Simulation summary

formula; space group; system; expt.; theory; remark; result
ordered In0.75Ga0.25Sb; R3m; -; -; DFT-PBEsol; -; average volume per atom 33.1 Å³/atom
Ge3Si5; Pmm2; -; -; DFT-PBEsol; -; lowest optical-branch frequency at the BZ center (negative for an imaginary mode) 92.13 cm-1
ordered Hf0.75Ti0.25W2; R3m; -1.6% uniaxial strain along [0001]; -; PET-OMat-S (machine-learned potential); -; average volume per atom 18.1 Å³/atom
ordered InCl0.5I0.5; Amm2; +2.4% biaxial strain in the (001) plane; -; rVV10; -; "unit-cell parameter a 4.855 Å; lattice parameter b 4.802 Å; unit-cell edge length c 12.24 Å; density 4.562 g/cm3; avg. NN distance rNN 3.028 Å; shortest bond length from In to its first coordination sphere 2.831 Å"
rhombohedral trinickel diselenide; R32; -0.5% biaxial strain in the (0001) plane; unstrained Ni3Se2 (R32): volume 15.21 Å³/atom (diffraction); CHGNet 0.3.0 (machine-learned potential); -; average volume per atom 15.2 Å³/atom
GaBP2; Ima2; -; -; DFT-PBEsol; -; lowest optical-branch frequency at the BZ center (negative for an imaginary mode) 85.40 cm-1
KCdI3; Pm-3m; on the lattice of KGeI3; -; DFT-PBEsol; -; electronic density of states near the Fermi level (within about 0.2 eV) 0.304 states/eV per atom
KNaPt4Se3S3; Cm; -0.8% biaxial strain in the (001) plane; -; DFT-PBE; doubtful; electron band mass 0.40 m_0
Ba3Ti2SnO9; Cmmm; +2% biaxial strain in the (001) plane; -; rigid-ion Morse (force field); -; average volume per atom 13.5 Å³/atom
CoNi3O4; Cmmm; +2% uniaxial strain along [001]; -; r2SCAN+rVV10; -; largest local spin magnetic moment μ_spin 2.576 μ_B
ordered W0.5Mo0.5; P4/mmm; on the lattice of WRu; -; RPBE; -; "electronic density of states near the Fermi level (within about 0.2 eV) 1.156 states/eV per atom; Fermi velocity averaged over the Fermi surface 4.927 10⁵ m/s"
Al7GaAs8; Pm; -; -; PBE+D4; -; ΔEf -0.42 eV/atom
ordered W0.75Mo0.25Se3; P4; at 1 GPa; -; PBE+D3(BJ); -; "unit-cell parameter a 6.205 Å; unit-cell edge length c 11.00 Å; density 6.255 g/cm3; avg. NN distance rNN 2.351 Å; shortest bond length from W to its first coordination sphere 2.250 Å; maximum first-shell bond length around tungsten 2.456 Å"
CuPt-ordered GaAlAs2; R3m; -; -; DFT-PBEsol; without LO-TO splitting; maximum zone-center phonon frequency (no LO-TO splitting) 358 cm-1
Ga2AlSb3; P3m1; +1.6% biaxial strain in the (0001) plane; -; DFT-PBE; -; average volume per atom 30.9 Å³/atom
CdSn2ZnO4; Imm2; at 3 GPa; -; r2SCAN+D3(BJ); -; "unit-cell parameter a 5.389 Å; lattice parameter b 5.571 Å; unit-cell edge length c 8.130 Å; density 6.521 g/cm3; avg. NN distance rNN 2.079 Å; shortest bond length from Zn to its first coordination sphere 2.010 Å"
MnCo4Ni3; P-4m2; +2% uniaxial strain along [001]; -; SevenNet-l3i5 (machine-learned potential); -; average volume per atom 11.2 Å³/atom
SnMoS4; P-6m2; -; -; PET-MAD-S 1.6+D3(BJ) (machine-learned potential); without LO-TO splitting; maximum zone-center phonon frequency (no LO-TO splitting) 412 cm-1
B3 magnesium oxide; -; on the lattice of ZnO; unstrained MgO (Fm-3m): bulk modulus 167 GPa (300 K); DFT-PBEsol; -; B0 126 GPa
TaVO4; Cmmm; -; -; DFT-PBE; doubtful; largest local spin magnetic moment μ_spin 1.755 μ_B
NaPdFeF6; P42nm; -; -; PBE+U; -; ΔEf -2.35 eV/atom
nickel metavanadate (NiV2O6); -; 2D form; -; DFT-PBEsol; doubtful; electron band mass 3.31 m_0
ilmenite-type magnesium metastannate; R-3; -1.5% biaxial strain in the (0001) plane; -; rigid-ion Morse (force field); -; "elastic strain energy 5.594 meV per atom; mean in-plane stress σ∥ (positive = tensile) -5.296 GPa"
Zr3Si3N8; R3; on the lattice of Ge3Si3N8; -; DFT (LDA); -; "avg. NN distance rNN 1.852 Å; mean bond length between the Zr site and its 4 nearest neighbours 2.045 Å"
In2AlAs2Sb; Imm2; -; -; DFT-PBE; doubtful: so small a gap may close between the k-points; calculated band gap 0.03 eV
CaZnO2; C2/m; -; -; MACE-MPA-0 (machine-learned potential); -; ΔEf -2.24 eV/atom
arsenic telluride (As2Te3); -; 2D form; -; PBE0@PBE; -; electron affinity 3.86 eV
Ge2PBr; -; sheet; -; PBE+D2; -; ionization potential 5.35 eV
WHfS2Te2; P-6m2; on the lattice of WReS2Te2; -; rev-vdW-DF2; -; electronic density of states near the Fermi level (within about 0.2 eV) 0.517 states/eV per atom
moissanite-6H (silicon carbide); -; -; formation enthalpy -65.2 kJ/mol, or -0.338 eV/atom (6H, 298 K); MACE-MPA-0 (machine-learned potential); doubtful: it includes the strain energy of another functional's geometry; ΔEf -0.28 eV/atom
HfTiSe4; P-4m2; at 2 GPa; -; DFT-PBEsol; doubtful; electronic density of states near the Fermi level (within about 0.2 eV) 0.118 states/eV per atom
CoFe; P-6m2; +1% uniaxial strain along [0001]; unstrained CoFe (Pm-3m): volume 11.66 Å³/atom (diffraction); DFT (LDA); doubtful; average volume per atom 9.7 Å³/atom